When LiCoF₄ (P2₁/c) is calculated with PBE (remark: not the ground state), the maximum local spin moment is 3.115 μB. As measured, it has an ordered moment of 3.62 μB (for Co, 2 K, neutron powder diffraction).